Calculated properties

Task: estimate the r²SCAN+SOC result for Al<sub>2</sub>Cu<sub>3</sub>Y (space group P6/mmm).
Answer: average DOS within approximately ±0.2 eV of the Fermi level 0.416 states/eV per atom

Q: What does DFT-PBEsol give for GaZnLa (space group Imm2)?
A: The B<sub>0</sub> is 62 GPa.

Task: estimate the DFT-HSE06 result for Ta3Al2 (space group P4/mbm).
Answer: calculated bandgap 0.00 eV

Task: estimate the DFT-HSE06 result for Al4N3As (space group P3m1) (at 3 GPa).
Answer: volume 12.8 Å³/atom

Q: What does r²SCAN+rVV10 give for Co<sub>2</sub>CaO<sub>6</sub> (space group P-31m) (+2.25% uniaxial strain along [11-20], other dimensions held)?
A: The electron spin polarization in an energy window around E<sub>F</sub> is -100 % and the highest spin magnetic moment among all atomic sites is 1.103 μB.

Q: What does DSH give for In<sub>2</sub>Ba<sub>2</sub>O<sub>5</sub> (space group P2<sub>1</sub>/c)?
A: The calculated bandgap is 5.25 eV.
As measured, In2Ba2O5 (Ima2) has an optical gap of 2.94 eV (at an unstated temperature, by diffuse reflectance spectroscopy, on a polycrystal).

Task: estimate the DFT-r2SCAN result for MgCd3S2Te2 (space group Cm) (remark: doubtful).
Answer: hole effective mass (harmonic mean over directions) 0.337 m₀

Task: estimate the DFT-PBEsol result for Ga<sub>3</sub>PdSr<sub>2</sub> (space group P-6m2).
Answer: stiffness matrix element C33 47.86 GPa, stiffness matrix element C44 26.13 GPa, direction-averaged ω<sub>p</sub> 4.645 eV, Drude plasma frequency for light polarized in the basal plane 4.970 eV, intraband plasma energy for polarisation parallel to the c axis 3.914 eV and bulk resistivity × MFP, directional mean 13.63 10⁻¹⁶ Ω m²